Calculated properties

Q: What does DFT (LDA) give for Tl₂ClBr [P4mm, #99]?
A: The average volume per atom is 26 Å^3/atom.

Task: estimate the PET-MAD-S 1.6 (machine-learned potential) result for PtVHf₂Si₄ [Pm, #6].
Answer: average volume per atom 16 Å^3/atom

Task: estimate the DFT-PBE result for SnGeSi [P3m1, #156] (+2.4% uniaxial strain parallel to [0001]).
Answer: average volume per atom 27 Å^3/atom

Task: estimate the DFT-PBEsol result for Sr2RuFeO6 [P4/mmm].
Answer: average volume per atom 12 Å^3/atom

Task: estimate the PET-MAD-S 1.6 (machine-learned potential) result for rutile-type iridium dioxide.
Answer: average volume per atom 11 Å^3/atom
In the lab, it shows a volume of 10.68 Å³/atom (diffraction).

Task: estimate the SevenNet-l3i5+D3(BJ) (machine-learned potential) result for Zn₄CdTe₅ [R3m, #160].
Answer: average volume per atom 29 Å^3/atom

Q: What does PET-OMat-S (machine-learned potential) give for WHfO₅ [Pmm2, #25]?
A: The average volume per atom is 13 Å^3/atom.

Task: estimate the DFT-PBEsol result for CABB (Cs₂AgBiBr₆) [P4/mmm, #123] (ordering with P4/mmm symmetry, 33% of pairs unlike).
Answer: average volume per atom 36 Å^3/atom

Q: What does PET-OMat-S (machine-learned potential) give for In₂B₂P₃As [Pmm2, #25] (-1.5% equibiaxial strain in (100))?
A: The average volume per atom is 18 Å^3/atom.

Task: estimate the PW91 result for lithium metathioborate (LiBS₂) [R3m, #160].
Answer: average volume per atom 15 Å^3/atom

Q: What does PBE+D3(BJ) give for Mo2VReS8 [Pmm2] (-2.4% biaxial strain in the (010) plane)?
A: The average volume per atom is 16 Å^3/atom.

Q: What does EAM (force field) give for Cu₂NiCo₃ [Cm, #8] (-1% uniaxial strain parallel to [010])?
A: The average volume per atom is 11 Å^3/atom.